Calculated properties

Q: What does learned potential, on a structure that it relaxed and DFT didn't give for Fe₁₁Si₅(110) surface (No. 221) (slab: large)?
A: The E_ads(S) from an ML potential on its own relaxed geometry without DFT relaxation is -2.57 eV.

Task: estimate the r²SCAN+rVV10 result for ZnIn2TeS3 (P3m1) (orbitals: In S Te Zn).
Answer: monolayer ionization potential 4.745 eV, ΔE_vac across an isolated layer 1.83 eV, calculated bulk-to-monolayer band-gap widening 0.00 eV, isolated-layer net areal moment density m/A 0 μB per nm² and energy per unit area required to peel a layer from the bulk 25.1 meV Å⁻²

Task: estimate the HSE06 hybrid DFT result for KCdAs (No. 129).
Answer: calculated band gap Eg 0.8 eV

Q: What does r2SCAN meta-GGA give for MnCo₃ (No. 59)?
A: The net magnetization is 2.2 Bohr magnetons per atom.
When Co0.75Mn0.25 (alloy, Fm-3m) is measured, the saturation moment per atom is 0.5 μB (magnetisation).

Task: estimate the r²SCAN+rVV10 result for neutral Vac_{Ge} in CaGeSe₂ (No. 166).
Answer: vacancy-induced change in total magnetic moment 0.00 μB

Task: estimate the r2SCAN meta-GGA result for L12 Fe₃Ga(111) surface.
Answer: surface energy γ 2.0 J/m²

Task: estimate the DD-r²SCANH with spin-orbit coupling result for Ca₃Zr₂O₇ (No. 63).
Answer: calculated band gap Eg 6.2 eV

Task: estimate the r²SCAN+U result for the (20-1) surface of Fe11O12 (P-1).
Answer: ΔE_ads(H₂O) at a metal/metalloid cation site -0.69 eV, ΔE_ads(CO) at a metal/metalloid cation site -0.52 eV and cation-site adsorption energy of CO relative to that of H₂O 0.17 eV

Q: What does r2SCAN meta-GGA give for ruthenium diselenide (No. 205)?
A: The atomic volume is 18 Å³/atom.
As measured, it has a volume of 17.42 Å³/atom (diffraction).

Q: What does r2SCAN meta-GGA give for Ag₂TeS (No. 36)?
A: The G is 9 GPa and the E is 26 GPa.

Task: estimate the an estimate of Ce³⁺'s light (r²SCAN+U ΔSCF and a learned potential's force constants, scaled to measurement) result for BaGa₂I₆ (No. 84).
Answer: estimated photon energy of 5d → 4f emission from trivalent cerium 3.07 eV

Task: estimate the r²SCAN+rVV10 result for Ga₂SeS₅(101̄) surface (No. 1) (remark: may be polar).
Answer: surface energy γ 0.4 J/m²

Task: estimate the r2SCAN meta-GGA result for Sr₂TeS (No. 166).
Answer: atomic volume 32 Å³/atom

Q: What does RPBE give for A15 Nb₃Sb(211) surface (slab: large)?
A: The DFT-RPBE adsorption energy E_ads of H is -0.94 eV.

Task: estimate the r2SCAN meta-GGA result for the (100) surface of BaTeS3 (Pnma).
Answer: surface energy γ 0.3 J/m²

Task: estimate the RPBE result for SrCd₂As₂(101̄1) surface (No. 164) (remark: relaxed again to a volume 8% larger than its try's).
Answer: DFT-RPBE adsorption energy E_ads of O 0.59 eV, ΔE_CO* (RPBE) -0.18 eV and DFT-RPBE adsorption energy of atomic oxygen minus that of CO 0.77 eV

Q: What does r²SCANh give for Pb₈CrZr₇O₂₄ (No. 221)?
A: The formation enthalpy is -2.5 eV per atom.

Q: What does r2SCAN meta-GGA give for CaIr₂Si (No. 141)?
A: The density is 10.41 g cm⁻³, the formation energy with respect to competing phases is 12 meV per atom, the atomization energy per atom is 6.08 eV per atom and the density of states at the Fermi level is 0.36 per eV per atom.

Task: estimate the r²SCAN+rVV10 result for Cu₂HgGeTe₂Se₂ (No. 5).
Answer: calculated band gap Eg 0.0 eV

Task: estimate the r2SCAN meta-GGA result for the (10-10) surface of Hf6RuPb2 (P-62m).
Answer: WF 4.1 eV

Task: estimate the the study of adsorption in HSE06 (starting from r²SCAN's structures) result for Mg₂Pd₅Sn(041) surface (No. 55).
Answer: HSE06 adsorption energy of CH₃ 0.78 eV

Task: estimate the r2SCAN meta-GGA result for BaSm₂PtO₅ (No. 127).
Answer: elongation of the equilibrium morphology 1, particle flatness (Wulff model) 1.07, weighted surface energy of the Wulff shape 1.40 J/m² and E_form (5 nm NP) -2.754 eV per atom

Task: estimate the r2SCAN meta-GGA result for M-type holmium tantalate(110) surface (against: SiC) (remark: 4f levels left out).
Answer: ionization potential (semilocal DFT) 5.70 eV, semilocal electron affinity χ = E_vac − EC 1.07 eV, non-hybrid barrier Φe for electrons injected from cubic SiC 3.41 eV, hole barrier height from cubic SiC without a hybrid functional -0.49 eV and minimum barrier height (electron or hole) from cubic SiC in semilocal DFT -0.49 eV

Q: What does HSEsol give for RbLa₂CuW₄O₁₆ (No. 1)?
A: The calculated direct band gap is 3.03 eV, the calculated Eg^SOC is 2.93 eV, the density is 7.00 g cm⁻³ and the formation energy with respect to competing phases is 33 meV per atom.

Q: What does r2SCAN meta-GGA give for 6R-calcium disilicide?
A: The calculated band gap Eg is 0.0 eV.
Measurements on it find a band gap of 0 eV (6-layer polytype, metallic, no gap).

Task: estimate the r2SCAN meta-GGA result for Ni₃Cu₇(0001) surface (No. 166) (slab: large).
Answer: E_ads(Cl) from r2SCAN -1.14 eV, r2SCAN Ead(OH) 0.00 eV and r2SCAN adsorption energy of Cl relative to that of OH -1.141 eV

Task: estimate the r²SCAN+rVV10 result for La₁₀Sn₃Sb₃ (No. 189).
Answer: G 30 GPa and E 76 GPa

Task: estimate the r²SCAN+U+rVV10 result for K₂Mn₃I₈ (No. 166) (remark: the magnetic order is undecided).
Answer: largest atom-resolved magnetic moment 4.64 μB, magnetization 0.35 T and energy of the lowest non-ferromagnetic order relative to the ferromagnetic state 0.0 meV per magnetic atom

Q: What does r2SCAN meta-GGA give for MnCo₃Ge₂(0001) surface (No. 164) (slab: large)?
A: The E_ads(H) from r2SCAN is 0.19 eV, the E_ads(N) from r2SCAN is 0.45 eV and the r2SCAN adsorption energy of H relative to that of N is -0.26 eV.

Task: estimate the DFT-LDA result for γ-Nb4N3 (I4/mmm).
Answer: net magnetization 0.0 Bohr magnetons per atom

Q: What does HSE06 hybrid DFT give for K6OTe2 (Fm-3m)?
A: The calculated direct band gap is 2.21 eV.

Task: estimate the r2SCAN meta-GGA result for La₂Y₃Ru₂ (No. 12).
Answer: formation enthalpy -0.3 eV per atom